Relaxed structures from a DFT study of Pb on B's site in BAs (F-43m)

They can include metastable forms and reference structures, such as a clean host or a free molecule. Learned potentials proposed many of the starting structures, and made any amorphous part.

A periodic cell (As27B26Pb, charge +1), relaxed in r2SCAN with forces of up to 0.18 eV/Å left:
54
Lattice="-7.1767 0 7.1767 0 7.1767 7.1767 -7.1767 7.1767 0" pbc="T T T"
B -2.432 2.436 0.027
B -4.744 4.742 0.027
B -2.422 0.018 2.434
B -4.783 2.393 2.407
B -0.019 2.427 2.434
B -7.157 4.752 2.434
B -2.393 4.786 2.407
B -4.753 7.161 2.435
As -3.588 3.589 3.594
As -5.981 5.982 3.599
As -8.371 8.373 3.599
B -7.175 2.443 4.747
B -11.912 7.175 4.744
B -2.44 7.18 4.744
B -7.177 11.913 4.748
B -9.562 4.792 4.79
B -4.78 4.784 4.795
B -7.176 7.178 4.795
B -9.572 9.571 4.795
B -4.79 9.563 4.79
As -5.984 3.596 5.987
As -8.371 5.984 5.982
As -3.59 5.986 5.987
As -10.762 8.369 5.987
As -5.981 8.371 5.982
As -8.368 10.76 5.987
B -4.746 2.435 7.182
B -7.177 4.792 7.183
B -9.565 7.177 7.183
B -4.787 7.179 7.183
B -7.175 9.564 7.183
B -9.605 11.921 7.182
As -8.37 3.599 8.373
As -10.758 5.985 8.373
As -5.981 5.984 8.37
As -8.371 8.371 8.37
As -3.594 8.371 8.373
As -10.764 10.766 8.356
As -5.982 10.756 8.373
As -12.976 8.564 8.579
As -8.552 12.97 8.578
B -4.785 4.789 9.565
B -7.176 7.178 9.569
B -9.567 9.567 9.565
As -8.366 5.988 10.764
As -10.772 8.364 10.753
As -5.986 8.367 10.764
As -13.164 10.76 10.754
As -8.365 10.772 10.754
As -10.757 13.168 10.753
As -8.619 8.627 12.932
As -12.91 12.905 12.931
As -10.764 10.766 13.157
Pb -7.175 7.179 14.273

A periodic cell (As27B26Pb, charge -1), relaxed in r2SCAN with forces of up to 0.22 eV/Å left:
54
Lattice="-7.1767 0 7.1767 0 7.1767 7.1767 -7.1767 7.1767 0" pbc="T T T"
B -2.413 2.42 0.025
B -4.742 4.741 0.037
B -2.401 0.024 2.416
B -0.03 2.407 2.416
B -7.178 4.758 2.423
B -4.758 7.185 2.426
As -3.59 3.592 3.59
As -5.982 5.985 3.579
As -8.379 8.379 3.579
B -4.706 0.029 4.731
B -0.031 4.707 4.732
B -7.188 2.43 4.761
B -9.55 4.791 4.793
B -4.788 4.789 4.796
B -7.18 7.181 4.787
B -9.572 9.576 4.804
B -4.79 9.554 4.796
As -5.982 3.59 5.987
As -8.372 5.984 5.981
As -3.586 5.983 5.987
As -10.77 8.386 5.985
As -5.982 8.374 5.981
As -8.386 10.771 5.986
B -7.179 4.787 7.186
B -9.571 7.185 7.181
B -4.785 7.18 7.186
B -11.933 9.614 7.206
B -7.184 9.573 7.181
B -9.608 11.93 7.205
As -8.378 3.589 8.378
As -10.779 5.987 8.37
As -5.976 5.979 8.373
As -8.376 8.376 8.372
As -3.586 8.378 8.377
As -10.769 10.771 8.364
As -5.984 10.779 8.369
As -13.003 8.557 8.546
As -8.549 12.999 8.543
B -9.575 4.799 9.574
B -7.176 7.177 9.574
B -9.57 9.573 9.579
B -4.796 9.574 9.573
B -11.96 11.962 9.581
As -13.174 10.731 10.739
As -10.729 13.177 10.739
As -8.376 5.979 10.767
As -10.772 8.363 10.767
As -5.977 8.376 10.767
As -8.359 10.774 10.765
B -9.605 7.192 11.936
As -12.68 12.679 12.667
As -8.566 8.569 12.987
As -10.742 10.744 13.162
Pb -14.146 14.147 14.135

A periodic cell (As27B26Pb, atomic moments summing to 0.4 μB), relaxed in r2SCAN with forces of up to 0.12 eV/Å left:
54
Lattice="-7.1767 0 7.1767 0 7.1767 7.1767 -7.1767 7.1767 0" pbc="T T T"
B -2.42 2.426 0.022
B -4.74 4.737 0.022
B -4.778 2.383 2.396
B -0.008 2.415 2.423
B -7.152 4.747 2.425
B -9.586 7.182 2.424
B -4.749 7.157 2.426
As -3.581 3.583 3.586
As -5.972 5.975 3.581
As -8.366 8.367 3.58
B -7.164 2.437 4.741
B -11.901 7.172 4.737
B -2.435 7.169 4.739
B -7.173 11.902 4.739
B -9.552 4.786 4.789
B -4.777 4.778 4.791
B -7.169 7.171 4.783
B -9.561 9.563 4.79
B -4.784 9.554 4.789
As -5.971 3.585 5.98
As -8.365 5.976 5.976
As -3.582 5.974 5.98
As -10.757 8.368 5.979
As -5.974 8.366 5.976
As -8.367 10.756 5.979
B -7.168 4.781 7.177
B -9.56 7.172 7.177
B -4.778 7.169 7.177
B -11.915 9.604 7.184
B -7.17 9.56 7.177
B -9.598 11.913 7.184
As -8.365 3.584 8.368
As -10.759 5.977 8.368
As -5.972 5.974 8.365
As -8.367 8.368 8.365
As -3.58 8.365 8.368
As -10.756 10.759 8.354
As -5.974 10.757 8.368
As -12.958 8.563 8.567
As -8.554 12.952 8.568
B -9.56 4.781 9.572
B -7.169 7.171 9.564
B -9.559 9.561 9.568
B -11.954 11.956 9.567
As -10.745 13.162 10.75
As -8.365 5.976 10.757
As -10.768 8.355 10.751
As -5.973 8.365 10.757
As -13.158 10.748 10.751
As -8.356 10.768 10.752
As -8.63 8.634 12.896
As -12.882 12.88 12.893
As -10.757 10.759 13.154
Pb -7.165 7.17 14.243

A periodic cell (As27B26Pb, charge -1), relaxed in r2SCAN with forces of up to 0.16 eV/Å left:
54
Lattice="-7.1767 0 7.1767 0 7.1767 7.1767 -7.1767 7.1767 0" pbc="T T T"
B -2.425 2.433 0.036
B -4.75 4.746 0.037
B -4.788 2.387 2.402
B -0.018 2.42 2.429
B -7.159 4.759 2.429
B -9.59 7.19 2.431
B -4.762 7.167 2.431
As -3.588 3.59 3.594
As -5.976 5.981 3.58
As -8.376 8.376 3.58
B -7.167 2.448 4.749
B -11.906 7.184 4.748
B -2.444 7.173 4.749
B -7.186 11.907 4.748
B -9.556 4.796 4.803
B -4.786 4.786 4.804
B -7.177 7.178 4.787
B -9.567 9.571 4.804
B -4.796 9.56 4.803
As -5.973 3.589 5.988
As -8.373 5.983 5.984
As -3.586 5.977 5.988
As -10.767 8.38 5.988
As -5.98 8.373 5.984
As -8.38 10.767 5.988
B -7.174 4.786 7.186
B -9.569 7.181 7.186
B -4.784 7.175 7.186
B -11.925 9.611 7.202
B -7.179 9.57 7.186
B -9.604 11.922 7.202
As -8.374 3.586 8.378
As -10.772 5.983 8.378
As -5.976 5.979 8.373
As -8.377 8.377 8.373
As -3.581 8.373 8.378
As -10.765 10.766 8.367
As -5.978 10.77 8.378
As -12.961 8.578 8.577
As -8.568 12.956 8.576
B -9.565 4.793 9.579
B -7.176 7.178 9.574
B -9.567 9.571 9.586
B -11.962 11.962 9.586
As -8.377 5.979 10.766
As -10.781 8.361 10.762
As -5.976 8.377 10.766
As -13.168 10.751 10.762
As -8.361 10.781 10.762
As -10.748 13.171 10.762
As -8.666 8.671 12.871
As -12.855 12.854 12.862
As -10.764 10.765 13.165
Pb -7.17 7.172 14.212

A periodic cell (As64B63Pb, atomic moments summing to 0.4 μB), relaxed in r2SCAN:
128
Lattice="-9.5689 0 9.5689 0 9.5689 9.5689 -9.5689 9.5689 0" pbc="T T T"
B -4.786 4.783 0.005
B -7.115 7.113 0
B 0 2.45 2.449
B -9.565 7.115 2.449
B -4.783 7.174 2.39
B -7.119 9.562 2.446
As -3.587 3.588 3.585
As -5.981 5.981 3.585
As -8.375 8.375 3.591
As -10.767 10.767 3.589
B -4.783 0.006 4.781
B -2.393 2.391 4.785
B -9.56 4.784 4.779
B -4.784 4.781 4.782
B -0.007 4.781 4.783
B -11.961 7.175 4.786
B -7.176 7.175 4.783
B -2.392 7.174 4.781
B -9.571 9.569 4.787
B -4.785 9.559 4.781
B -7.176 11.96 4.787
As -5.981 3.588 5.979
As -8.372 5.983 5.979
As -3.587 5.981 5.979
As -10.766 8.374 5.98
As -5.982 8.373 5.979
As -13.154 10.768 5.98
As -8.373 10.767 5.98
As -10.767 13.156 5.979
B -0.001 7.113 7.112
B -2.45 9.561 7.115
B -4.78 2.391 7.173
B -11.96 4.788 7.173
B -7.176 4.784 7.174
B -2.393 4.78 7.173
B -14.347 7.175 7.172
B -9.568 7.177 7.175
B -4.785 7.174 7.174
B -11.96 9.568 7.174
B -7.178 9.567 7.175
B -9.57 11.958 7.175
B -4.789 11.959 7.173
B -7.177 14.345 7.173
As -8.373 3.595 8.37
As -10.765 5.985 8.369
As -5.982 5.983 8.369
As -13.154 8.374 8.368
As -8.373 8.373 8.37
As -3.594 8.374 8.372
As -15.546 10.767 8.367
As -10.765 10.765 8.369
As -5.983 10.766 8.37
As -13.154 13.156 8.367
As -8.372 13.155 8.369
As -10.766 15.547 8.369
B -7.117 2.45 9.567
B -9.568 4.789 9.566
B -4.782 4.781 9.559
B -2.453 7.114 9.565
B -11.96 7.176 9.566
B -7.176 7.176 9.566
B -14.348 9.569 9.563
B -9.569 9.567 9.566
B -4.788 9.568 9.568
B -11.959 11.958 9.564
B -7.178 11.959 9.567
B -2.452 12.02 9.567
B -9.569 14.349 9.565
As -10.764 3.595 10.761
As -13.155 5.983 10.763
As -8.372 5.986 10.762
As -15.543 8.374 10.759
As -10.765 8.373 10.762
As -5.983 8.374 10.763
As -13.153 10.767 10.76
As -8.372 10.765 10.762
As -3.592 10.767 10.763
As -15.517 13.191 10.758
As -10.765 13.155 10.761
As -5.983 13.156 10.763
As -13.189 15.517 10.759
As -8.372 15.546 10.762
As -17.699 11.006 11.005
As -11.005 17.702 11.004
B -11.96 4.784 11.958
B -7.176 4.788 11.958
B -9.569 7.176 11.957
B -4.789 7.174 11.959
B -11.96 9.566 11.957
B -7.177 9.568 11.957
B -2.454 9.566 12.021
B -14.347 11.96 11.958
B -9.566 11.959 11.956
B -4.786 11.96 11.959
B -11.961 14.345 11.958
B -7.175 14.349 11.959
As -10.764 10.766 13.15
As -10.766 5.983 13.152
As -13.156 8.373 13.153
As -8.371 8.374 13.15
As -15.517 10.763 13.186
As -5.983 10.768 13.151
As -17.944 13.191 13.186
As -13.156 13.157 13.153
As -8.371 13.156 13.152
As -10.762 15.518 13.185
As -15.552 15.554 13.151
As -13.19 17.947 13.187
B -7.176 7.174 14.345
B -9.566 9.568 14.345
B -11.96 11.959 14.345
B -7.175 11.96 14.348
B -14.353 14.354 14.35
As -10.763 8.374 15.539
As -13.19 10.762 15.512
As -8.37 10.766 15.541
As -15.55 13.158 15.547
As -10.761 13.192 15.513
As -17.945 15.517 15.513
As -13.154 15.554 15.548
As -15.515 17.947 15.511
B -7.113 9.565 16.679
B -9.566 12.019 16.682
As -11.015 11.014 17.688
As -17.696 17.698 17.694
As -13.19 13.192 17.941
As -15.517 15.518 17.94
Pb -9.571 9.571 19.13

A periodic cell (As64B63Pb, charge +1), relaxed in r2SCAN with forces of up to 0.21 eV/Å left:
128
Lattice="-9.5689 0 9.5689 0 9.5689 9.5689 -9.5689 9.5689 0" pbc="T T T"
B -2.453 2.454 0.002
B -4.784 4.785 0.006
B -7.115 7.115 -0.001
B -4.788 2.396 2.392
B -7.175 4.784 2.391
B -2.395 4.789 2.392
B -4.782 7.175 2.391
B -2.455 0.004 2.451
B -0.004 2.454 2.451
B -9.568 7.115 2.451
B -7.115 9.567 2.451
As -3.589 3.589 3.586
As -5.98 5.98 3.586
As -8.375 8.375 3.597
As -10.764 10.763 3.598
B -4.784 0.009 4.781
B -7.174 2.396 4.778
B -2.395 2.396 4.784
B -9.56 4.784 4.782
B -4.784 4.786 4.782
B -0.009 4.785 4.781
B -11.962 7.176 4.788
B -7.175 7.175 4.784
B -9.57 9.57 4.791
B -4.784 9.56 4.782
B -7.176 11.962 4.789
As -5.98 3.589 5.977
As -8.372 5.982 5.979
As -3.589 5.981 5.978
As -10.766 8.371 5.981
As -5.982 8.372 5.979
As -13.155 10.766 5.979
As -8.372 10.765 5.982
As -10.766 13.156 5.979
B -7.114 0.004 7.111
B -9.565 2.454 7.113
B -0.002 7.115 7.112
B -2.454 9.567 7.113
B -4.782 2.396 7.171
B -11.961 4.792 7.174
B -7.174 4.788 7.171
B -2.394 4.784 7.172
B -14.346 7.177 7.173
B -9.568 7.178 7.174
B -4.787 7.176 7.171
B -11.96 9.571 7.174
B -7.178 9.568 7.174
B -9.571 11.961 7.174
B -4.792 11.961 7.174
B -7.177 14.346 7.173
As -8.374 3.601 8.371
As -10.765 5.985 8.369
As -5.981 5.982 8.369
As -13.153 8.372 8.369
As -8.373 8.373 8.37
As -3.601 8.375 8.373
As -15.536 10.763 8.371
As -10.765 10.764 8.369
As -5.985 10.764 8.369
As -13.155 13.156 8.368
As -8.373 13.152 8.369
As -10.762 15.537 8.372
B -7.115 2.454 9.562
B -9.569 4.794 9.566
B -4.785 4.785 9.557
B -2.454 7.115 9.564
B -11.96 7.178 9.567
B -7.178 7.178 9.564
B -14.344 9.57 9.565
B -9.569 9.57 9.566
B -4.794 9.57 9.567
B -11.96 11.961 9.564
B -7.178 11.961 9.567
B -9.569 14.344 9.566
Pb -9.565 19.119 9.569
As -10.763 3.602 10.761
As -13.156 5.982 10.762
As -8.372 5.985 10.762
As -15.537 8.375 10.759
As -10.765 8.373 10.761
As -5.986 8.372 10.762
As -13.152 10.765 10.762
As -8.373 10.765 10.762
As -3.601 10.763 10.761
As -15.514 13.192 10.761
As -10.766 13.152 10.762
As -5.982 13.156 10.763
As -13.193 15.512 10.761
As -8.376 15.537 10.759
As -17.717 10.991 10.987
As -10.994 17.716 10.99
B -7.177 4.792 11.958
B -9.57 7.178 11.957
B -4.792 7.177 11.958
B -11.96 9.568 11.957
B -7.178 9.571 11.957
B -14.346 11.962 11.958
B -9.568 11.961 11.957
B -11.962 14.346 11.959
As -8.372 8.372 13.149
As -10.765 10.765 13.149
As -10.765 5.982 13.153
As -13.156 8.372 13.153
As -15.513 10.763 13.19
As -5.982 10.765 13.153
As -17.943 13.192 13.189
As -13.157 13.156 13.154
As -8.372 13.156 13.152
As -15.55 15.549 13.154
As -10.764 15.512 13.19
As -13.193 17.942 13.19
B -11.964 7.176 14.348
B -7.177 7.177 14.342
B -9.568 9.57 14.341
B -11.961 11.961 14.343
B -14.354 14.354 14.35
As -10.762 8.375 15.534
As -13.192 10.763 15.511
As -8.374 10.763 15.534
As -15.55 13.156 15.547
As -10.763 13.191 15.511
As -17.942 15.513 15.51
As -13.157 15.549 15.547
As -15.514 17.942 15.51
As -10.988 10.99 17.717
As -17.712 17.714 17.709
As -13.192 13.191 17.941
As -15.513 15.512 17.939

A periodic cell (As27B26Pb, charge +1), relaxed in HSE06:
54
Lattice="-7.1767 0 7.1767 0 7.1767 7.1767 -7.1767 7.1767 0" pbc="T T T"
B -2.431 2.437 0.025
B -4.744 4.742 0.025
B -2.423 0.017 2.435
B -4.782 2.392 2.407
B -0.019 2.428 2.434
B -7.157 4.751 2.434
B -2.393 4.787 2.407
B -4.753 7.162 2.435
As -3.588 3.59 3.595
As -5.981 5.983 3.599
As -8.371 8.373 3.599
B -7.175 2.441 4.748
B -11.914 7.174 4.745
B -2.438 7.182 4.745
B -7.177 11.914 4.748
B -9.563 4.792 4.789
B -4.78 4.785 4.796
B -7.176 7.178 4.796
B -9.572 9.571 4.796
B -4.789 9.564 4.789
As -5.986 3.597 5.987
As -8.372 5.984 5.98
As -3.59 5.988 5.987
As -10.762 8.368 5.987
As -5.98 8.372 5.98
As -8.367 10.759 5.987
B -4.748 2.434 7.182
B -7.178 4.793 7.183
B -9.565 7.176 7.183
B -4.787 7.179 7.183
B -7.174 9.563 7.183
B -9.604 11.921 7.182
As -8.37 3.601 8.372
As -10.758 5.984 8.372
As -5.981 5.985 8.368
As -8.371 8.371 8.368
As -3.594 8.371 8.372
As -10.764 10.766 8.352
As -5.982 10.755 8.372
As -12.977 8.562 8.577
As -8.552 12.97 8.577
B -4.785 4.789 9.564
B -7.176 7.178 9.568
B -9.567 9.567 9.564
As -8.365 5.989 10.762
As -10.77 8.364 10.752
As -5.987 8.366 10.762
As -13.165 10.761 10.753
As -8.364 10.771 10.753
As -10.758 13.169 10.752
As -8.611 8.619 12.937
As -12.918 12.913 12.937
As -10.764 10.766 13.156
Pb -7.176 7.178 14.284

A periodic cell (As27B26Pb, net moment 1 μB), relaxed in HSE06 with forces of up to 0.14 eV/Å left:
54
Lattice="-7.1767 0 7.1767 0 7.1767 7.1767 -7.1767 7.1767 0" pbc="T T T"
B -2.42 2.426 0.022
B -4.74 4.737 0.022
B -4.778 2.383 2.396
B -0.008 2.415 2.423
B -7.152 4.747 2.425
B -9.586 7.182 2.424
B -4.749 7.157 2.426
As -3.581 3.583 3.586
As -5.972 5.975 3.581
As -8.366 8.367 3.58
B -7.164 2.437 4.741
B -11.901 7.172 4.737
B -2.435 7.169 4.739
B -7.173 11.902 4.739
B -9.552 4.786 4.789
B -4.777 4.778 4.791
B -7.169 7.171 4.783
B -9.561 9.563 4.79
B -4.784 9.554 4.789
As -5.971 3.585 5.98
As -8.365 5.976 5.976
As -3.582 5.974 5.98
As -10.757 8.368 5.979
As -5.974 8.366 5.976
As -8.367 10.756 5.979
B -7.168 4.781 7.177
B -9.56 7.172 7.177
B -4.778 7.169 7.177
B -11.915 9.604 7.184
B -7.17 9.56 7.177
B -9.598 11.913 7.184
As -8.365 3.584 8.368
As -10.759 5.977 8.368
As -5.972 5.974 8.365
As -8.367 8.368 8.365
As -3.58 8.365 8.368
As -10.756 10.759 8.354
As -5.974 10.757 8.368
As -12.958 8.563 8.567
As -8.554 12.952 8.568
B -9.56 4.781 9.572
B -7.169 7.171 9.564
B -9.559 9.561 9.568
B -11.954 11.956 9.567
As -10.745 13.162 10.75
As -8.365 5.976 10.757
As -10.768 8.355 10.751
As -5.973 8.365 10.757
As -13.158 10.748 10.751
As -8.356 10.768 10.752
As -8.63 8.634 12.896
As -12.882 12.88 12.893
As -10.757 10.759 13.154
Pb -7.165 7.17 14.243

A periodic cell (As27B26Pb, charge -1), relaxed in HSE06:
54
Lattice="-7.1767 0 7.1767 0 7.1767 7.1767 -7.1767 7.1767 0" pbc="T T T"
B -2.407 2.415 0.028
B -4.742 4.74 0.028
B -2.4 0.027 2.416
B -4.798 2.402 2.395
B -0.035 2.406 2.415
B -7.178 4.758 2.422
As -3.596 3.598 3.589
As -5.986 5.99 3.575
As -8.384 8.382 3.58
B -4.702 0.029 4.732
B -0.033 4.703 4.732
B -7.184 2.428 4.766
B -2.4 2.403 4.801
B -9.547 4.791 4.795
B -4.793 4.795 4.797
B -7.182 7.184 4.787
B -2.426 7.19 4.763
B -4.79 9.551 4.798
As -5.984 3.595 5.991
As -8.371 5.989 5.981
As -3.588 5.986 5.99
As -10.769 8.391 5.986
As -5.985 8.373 5.982
As -8.39 10.768 5.987
B -7.181 4.792 7.191
B -9.57 7.188 7.181
B -4.787 7.181 7.19
B -11.934 9.617 7.206
B -7.186 9.571 7.181
B -9.611 11.93 7.205
As -8.381 3.594 8.378
As -10.782 5.992 8.361
As -5.974 5.978 8.378
As -8.379 8.379 8.374
As -3.587 8.38 8.378
As -10.771 10.773 8.366
As -5.987 10.781 8.361
As -13.004 8.563 8.546
As -8.555 12.997 8.546
B -9.581 4.803 9.572
B -11.936 7.186 9.6
B -7.176 7.178 9.575
B -9.572 9.576 9.584
B -11.96 11.96 9.588
As -13.175 10.723 10.736
As -10.723 13.177 10.737
As -8.376 5.98 10.765
As -10.773 8.359 10.767
As -5.975 8.375 10.766
As -8.355 10.773 10.766
As -12.661 12.659 12.641
As -8.557 8.561 12.994
As -10.733 10.735 13.161
Pb -14.134 14.131 14.142

A periodic cell (As27B26Pb, charge +1), relaxed in DD-RSH-CAM with forces of up to 0.11 eV/Å left:
54
Lattice="-7.1767 0 7.1767 0 7.1767 7.1767 -7.1767 7.1767 0" pbc="T T T"
B -2.432 2.436 0.027
B -4.744 4.742 0.027
B -2.422 0.018 2.434
B -4.783 2.393 2.407
B -0.019 2.427 2.434
B -7.157 4.752 2.434
B -2.393 4.786 2.407
B -4.753 7.161 2.435
As -3.588 3.589 3.594
As -5.981 5.982 3.599
As -8.371 8.373 3.599
B -7.175 2.443 4.747
B -11.912 7.175 4.744
B -2.44 7.18 4.744
B -7.177 11.913 4.748
B -9.562 4.792 4.79
B -4.78 4.784 4.795
B -7.176 7.178 4.795
B -9.572 9.571 4.795
B -4.79 9.563 4.79
As -5.984 3.596 5.987
As -8.371 5.984 5.982
As -3.59 5.986 5.987
As -10.762 8.369 5.987
As -5.981 8.371 5.982
As -8.368 10.76 5.987
B -4.746 2.435 7.182
B -7.177 4.792 7.183
B -9.565 7.177 7.183
B -4.787 7.179 7.183
B -7.175 9.564 7.183
B -9.605 11.921 7.182
As -8.37 3.599 8.373
As -10.758 5.985 8.373
As -5.981 5.984 8.37
As -8.371 8.371 8.37
As -3.594 8.371 8.373
As -10.764 10.766 8.356
As -5.982 10.756 8.373
As -12.976 8.564 8.579
As -8.552 12.97 8.578
B -4.785 4.789 9.565
B -7.176 7.178 9.569
B -9.567 9.567 9.565
As -8.366 5.988 10.764
As -10.772 8.364 10.753
As -5.986 8.367 10.764
As -13.164 10.76 10.754
As -8.365 10.772 10.754
As -10.757 13.168 10.753
As -8.619 8.627 12.932
As -12.91 12.905 12.931
As -10.764 10.766 13.157
Pb -7.175 7.179 14.273

A periodic cell (As27B26Pb, net moment 1 μB), relaxed in DD-RSH-CAM with forces of up to 0.27 eV/Å left:
54
Lattice="-7.1767 0 7.1767 0 7.1767 7.1767 -7.1767 7.1767 0" pbc="T T T"
B -2.422 2.429 0.024
B -4.739 4.735 0.024
B -4.776 2.382 2.398
B -0.015 2.417 2.425
B -7.147 4.748 2.424
B -2.384 4.782 2.398
B -9.586 7.187 2.425
B -4.751 7.155 2.425
As -3.58 3.582 3.587
As -5.971 5.975 3.582
As -8.366 8.365 3.582
B -7.163 2.439 4.74
B -11.903 7.171 4.739
B -2.435 7.17 4.738
B -7.175 11.902 4.74
B -9.552 4.787 4.789
B -4.775 4.778 4.792
B -7.168 7.17 4.784
B -9.562 9.562 4.793
B -4.785 9.555 4.789
As -5.972 3.588 5.98
As -8.364 5.976 5.973
As -3.581 5.975 5.98
As -10.756 8.365 5.98
As -5.973 8.364 5.973
As -8.365 10.752 5.98
B -7.168 4.784 7.177
B -9.557 7.171 7.177
B -4.779 7.169 7.177
B -11.918 9.602 7.182
B -7.169 9.556 7.177
B -9.595 11.915 7.182
As -10.757 10.759 8.347
As -8.364 3.589 8.365
As -10.756 5.978 8.365
As -5.968 5.972 8.364
As -8.369 8.368 8.364
As -3.581 8.363 8.365
As -5.973 10.752 8.365
As -12.958 8.569 8.574
As -8.555 12.951 8.572
B -7.168 7.17 9.561
B -9.562 9.564 9.569
B -11.952 11.954 9.569
As -10.77 8.355 10.747
As -13.159 10.747 10.748
As -8.355 10.771 10.747
As -10.744 13.163 10.747
As -8.363 5.978 10.754
As -5.975 8.363 10.754
As -8.632 8.639 12.895
As -12.882 12.876 12.894
As -10.757 10.759 13.151
Pb -7.17 7.167 14.264

A periodic cell (As27B26Pb, charge -1), relaxed in DD-RSH-CAM with forces of up to 0.38 eV/Å left:
54
Lattice="-7.1767 0 7.1767 0 7.1767 7.1767 -7.1767 7.1767 0" pbc="T T T"
B -2.409 2.417 0.03
B -4.739 4.737 0.032
B -2.399 0.028 2.415
B -4.797 2.4 2.396
B -0.036 2.406 2.414
B -7.174 4.756 2.424
B -4.758 7.182 2.425
As -3.595 3.597 3.589
As -5.983 5.988 3.576
As -8.383 8.381 3.581
B -0.033 4.701 4.732
B -11.877 7.206 4.732
B -7.182 2.431 4.763
B -2.399 2.403 4.801
B -9.546 4.792 4.796
B -4.791 4.794 4.798
B -7.181 7.183 4.786
B -2.428 7.188 4.761
B -4.791 9.551 4.799
As -5.983 3.595 5.99
As -8.37 5.988 5.979
As -3.588 5.985 5.989
As -10.766 8.389 5.986
As -5.984 8.372 5.981
As -8.389 10.765 5.987
B -7.18 4.792 7.19
B -9.568 7.187 7.18
B -4.787 7.18 7.189
B -11.933 9.616 7.203
B -7.185 9.569 7.181
B -9.61 11.928 7.203
As -8.38 3.595 8.377
As -10.779 5.99 8.361
As -5.972 5.976 8.376
As -8.38 8.38 8.373
As -3.588 8.379 8.377
As -10.77 10.772 8.364
As -5.986 10.778 8.362
As -12.998 8.564 8.55
As -8.555 12.99 8.549
B -9.579 4.802 9.574
B -7.175 7.177 9.572
B -9.573 9.576 9.583
B -11.959 11.96 9.587
As -13.173 10.723 10.734
As -10.722 13.176 10.735
As -8.375 5.979 10.763
As -10.773 8.36 10.765
As -5.975 8.374 10.764
As -8.357 10.773 10.764
As -12.674 12.67 12.657
As -8.568 8.573 12.982
As -10.733 10.735 13.157
Pb -14.156 14.155 14.16
